Simulation summary

Formula & Symmetry & Case & measured & Functional & Remark & Result \\
\hline
Yb$_2$Si & Fm$\bar{3}$m & - & - & r²SCAN & - & density ρ 7.41 g/cm^3; cohesive energy (E$_{coh}$) 3.47 eV per atom \\
Fe$_5$ZrO$_8$ & R3m & - & - & r²SCAN & - & atomic volume 11.1 Å³ per atom \\
Mn2O3 & C2/c & - & Mn2O3 (Pbca): ordered moment = 4.2 μB (for Mn, 2 K, neutron powder diffraction) & r2SCAN+U & - & maximum local magnetic moment 3.35 μB; μ$_{0M}$ 0.00 T; energy by which FM order is favored over the best competing order -30 meV per magnetic atom \\
Cu$_2$TaO$_4$ & Cc & - & - & r²SCAN & - & maximum local magnetic moment 0.60 μB; μ$_{0M}$ 0.03 T; magnitude of the spin polarisation of the Fermi-level density of states 100 %; energy by which FM order is favored over the best competing order -29 meV per magnetic atom \\
CaMn$_4$C$_4$ & I4/m & - & - & r²SCAN & - & elastic shear modulus 79 GPa; elastic modulus (E) 200 GPa \\
CsBiMoSe$_5$ & P1 & - & - & r²SCAN & - & theoretical smallest direct band-gap energy E$_g$,dir 0.96 eV \\
MnCo$_2$P & Fm$\bar{3}$m & (110) surface plane & - & r²SCAN & - & work function Φ 4.49 eV \\
titanium nitride fluoride & P2$_1$/c & NM calculation & - & r²SCAN & - & theoretical smallest direct band-gap energy E$_g$,dir 1.72 eV \\
La2Be2GeSi & Imm2 & - & - & r²SCAN & - & density ρ 5.32 g/cm^3; signed distance to the hull of all other phases (positive above) 47 meV/atom; cohesive energy (E$_{coh}$) 4.61 eV per atom; D(E$_F$) 0.44 per eV per atom \\
NaGa4SnSb3 & P-43m & - & - & HSE06 with spin-orbit coupling & - & HSE06+SOC band gap 0.08 eV; signed inversion gap at the HSE06 level (positive if normal, negative if inverted) 0.08 eV \\
Mn$_2$Fe$_4$O$_9$ & C2/c & - & - & r2SCAN+U & - & enthalpy of formation -1.79 eV per atom \\
CoSbF$_6$ & R3 & - & - & r2SCAN+U+rVV10 & - & atomic volume 14.3 Å³ per atom \\
Mn$_{17}$Co$_{10}$SnSi$_8$ & I4/mmm & - & - & r²SCAN & - & magnetic moment per atom 0.81 μB per atom \\
defect chalcopyrite zinc indium telluride & - & - & - & r2SCAN+rVV10 & - & incompressibility 32 GPa \\
Cr$_9$Te & P$\bar{3}$m1 & double counting: fixed, bands: r2scan, kelvin: 600 & - & r2SCAN+DMFT at 600 K with a fixed double counting, paramagnetic & - & DMFT gap in the paramagnetic phase 0.0 eV; DMFT mass enhancement 1.35; γ per formula unit (DMFT) 26.8 mJ/(mol K²); largest long-lived local moment of the paramagnet along a single axis from dynamical mean-field theory 0.62 μB; largest unscreened (instantaneous) local moment along one axis within DMFT 2.23 μB \\
LuMn$_2$Ge$_2$ & I4/mmm & - & - & r²SCAN & - & magnetic moment per atom 0.00 μB per atom \\
Lu$_2$NiO$_4$ & P2$_1$/c & - & - & r2SCAN+U & - & density ρ 9.09 g/cm^3; signed distance to the hull of all other phases (positive above) 67 meV/atom \\
CdGeN2 & I-42d & light: 520, lifetime: 1, gap: HSE06, bands: semilocal, hole mobility: 8 & - & HSE06, with r2SCAN's spin-orbit correction & with an input set by hand & theoretical cell absorber E$_g$ 2.07 eV \\
cesium cyanide & R3m & - & CsCN (Pm-3m): density = 3.34 g/cm³ & SCAN & - & density ρ 3.52 g/cm^3 \\
BaInBi & P3m1 & - & - & AFQMC on cohesion (against r2SCAN+rVV10) & - & AFQMC correction to E$_{coh}$ -0.19 eV per atom \\
Na10Ni7Al12O36 & C2/m & (001) surface & - & r²SCAN & may be polar & surface energy σ 1.78 J/m² \\
TaOsIr & Cmcm & - & - & r²SCAN & - & magnetic moment per atom 0.00 μB per atom \\
Bi$_2$GeSb$_2$Te$_4$ & P$\bar{3}$m1 & - & - & r2SCAN+D4 & - & atomic volume 32.3 Å³ per atom \\
ScPdAs & Pnma & - & - & r2SCAN+rVV10 & - & density ρ 7.41 g/cm^3; signed distance to the hull of all other phases (positive above) -28 meV/atom; cohesive energy (E$_{coh}$) 5.14 eV per atom; D(E$_F$) 0.03 per eV per atom \\